{"compound": "F6 K1 Zn2", "space_group": "#162", "method": "r2SCAN", "volume per atom [A^3/atom]": 15.2}
{"compound": "O6 Sc1 Y3", "space_group": "#206", "method": "r2SCAN", "volume per atom [A^3/atom]": 14.1}
{"compound": "Mo1 Sc1 Si1", "space_group": "#189", "method": "r2SCAN", "volume per atom [A^3/atom]": 16.8}
{"compound": "Bi1 In5", "space_group": "#2", "system": "no spin", "method": "r2SCAN", "volume per atom [A^3/atom]": 28.1}
{"compound": "C3 Tl1 Zr4", "space_group": "#194", "method": "r2SCAN", "volume per atom [A^3/atom]": 15.8}
{"compound": "Cu1 N2 Ti4", "space_group": "#63", "method": "r2SCAN", "volume per atom [A^3/atom]": 12.0}
{"compound": "ilmenite-type manganese metagermanate", "method": "r2SCAN+U", "volume per atom [A^3/atom]": 10.5, "observed": "MnGeO3 (Pbca): volume = 12.20 Å³/atom (diffraction)"}
{"compound": "Bi1 Cd1 Sb1", "space_group": "#1", "method": "r2SCAN", "volume per atom [A^3/atom]": 31.2}
{"compound": "ZrAs2", "space_group": "Pnma", "method": "r2SCAN", "volume per atom [A^3/atom]": 19.2, "observed": "volume = 18.87 Å³/atom (diffraction)"}
{"compound": "Ca3 Pb1 S4", "space_group": "#47", "method": "r2SCAN+rVV10", "volume per atom [A^3/atom]": 23.8}
{"compound": "NiAs-type titanium monosulfide", "system": "no spin", "method": "r2SCAN", "volume per atom [A^3/atom]": 14.8, "observed": "TiS (P63/mmc): volume = 15.18 Å³/atom (diffraction)"}
{"compound": "RhAs2 (rhodium diarsenide)", "space_group": "#14", "method": "vdW-DF-cx", "volume per atom [A^3/atom]": 17.3}
{"compound": "Ta1 Ti2 Tl1", "space_group": "#123", "method": "r2SCAN", "volume per atom [A^3/atom]": 18.6}
{"compound": "Cu15 Ge8 Li1 S32 Zn8", "space_group": "#81", "method": "r2SCANh", "volume per atom [A^3/atom]": 18.6}
{"compound": "Ge3 Ni2 Sc1", "space_group": "#139", "method": "r2SCAN", "volume per atom [A^3/atom]": 16.8}
{"compound": "Ho1 In1 Te2", "space_group": "#166", "method": "r2SCAN+rVV10", "volume per atom [A^3/atom]": 32.8}